Computed values

Within DFT (PBEsol), LaPd2In [P63/mmc] (at 4 GPa) is found to have a volume of 20.5 Å³ per atom. Experiment gives LaPd2In (P63/mmc) at ambient pressure a volume of 21.84 Å³/atom (293 K, diffraction).

B2 CoFe [Pm$\bar{3}$m] (at 7.5 GPa) was studied in DFT (PBE), where its volume equals 11.2 Å³ per atom. As measured, CoFe (Pm-3m) at ambient pressure has a volume of 11.66 Å³/atom (diffraction).

half-Heusler GePtTi was studied in DFT (PBE), where its volume equals 17.9 Å³ per atom.

Within WC, Li$_2$NbO$_6$Ta [R3] (at 4 GPa) is found to have a volume of 10.2 Å³ per atom.

C$_2$GeSn [Cm] ((001) in-plane biaxial strain of -0.5%) was studied in PET-MAD-S 1.6 (machine-learned potential), where its volume equals 13.8 Å³ per atom.

MoPt [P$\bar{6}$m2] ((0001) in-plane biaxial strain of -2%) was studied in WC, where its volume equals 14.7 Å³ per atom.

Within PET-OMat-S (machine-learned potential), HfS$_4$Zr [Pc] is found to have a volume of 20.1 Å³ per atom.

Within MACE-MPA-0+D3(BJ) (machine-learned potential), MgS$_4$Zn$_3$ [P3m1] ((0001) in-plane biaxial strain of +2%) is found to have a volume of 20.7 Å³ per atom.

Within PET-OMat-S (machine-learned potential), KMnO₂ [I-42d, tetragonal] is found to have a volume of 15.9 Å³ per atom.

Pb4SSe2Te [C2/m] (-1% uniaxial strain along [010]) was studied in PET-MAD-S 1.6 (machine-learned potential), where its volume equals 30.1 Å³ per atom.

Within GFN1-xTB (tight binding), InN (uniaxial strain ∥ [0001]: -1%) is found to have a volume of 17.3 Å³ per atom. In experiments on unstrained InN (P63mc), the volume is 15.39 Å³/atom (diffraction).

Within PET-OMat-S (machine-learned potential), Nb$_2$PdSi$_4$Zr [Pm] is found to have a volume of 16.1 Å³ per atom.